Computed values

According to PBE, B2 CoTi(1 1 0) (6.3 Å thick film) has a largest spin moment on one atom of 0.406 μB. According to r2SCAN, V substituting for Hf in a sheet of HfSe2 (1 in 12) has a largest spin moment on one atom of 1.491 μB. When BiCrO3 (monoclinic distorted perovskite, C2/c) is measured, the ordered moment is 2.55 μB (powder, for Cr, neutron diffraction). According to PBE+U, rhombohedral BiCrO3 in R32 has a largest spin moment on one atom of 2.983 μB. According to r²SCAN+D3(BJ), monoclinic VBrCl in Cm has a largest spin moment on one atom of 2.422 μB.